Simulation summary

Crystal & Space group & measured & Method & Volume [Å³/atom] \\
\hline
Pd7Ge & Fm-3m & - & HSE06 hybrid DFT & 15 \\
Ge & #194 & Ge (Fd-3m): volume = 22.64 Å³/atom (298 K, diffraction) & SCAN & 18 \\